formula  space group  system  functional  remark  result  experimental value
MnSe (manganese selenide)  No. 119  (110) in-plane biaxial strain of +2%  DFT-LDA  -  cell parameter a 3.954 Å; c-axis length 5.547 Å; density 5.134 g/cm³; mean nearest-neighbor separation 2.415 Å; minimum first-shell distance around Se 2.415 Å; longest Se bond length in the first coordination shell 2.415 Å  unstrained MnSe (Fm-3m): density 5.55 g/cm³ (288 K)
GeSi3  P3m1  -  DFT-LDA  without LO-TO splitting  top zone-centre optical mode 494 cm⁻¹  Si0.75Ge0.25 (diamond-type random alloy, Fd-3m): highest zone-centre phonon 502 cm⁻¹ (film, 300 K, Raman scattering)
Nb₂B (niobium boride)  No. 164  constrained to the Nb₂C lattice  r2SCAN meta-GGA  -  DOS within ~0.2 eV of E_F 0.553 states/eV per atom; average Fermi velocity 4.543 10⁵ m/s  -
SiGeO₄  No. 65  -  DFT (PBE)  -  volume 8.9 Å^3/atom  -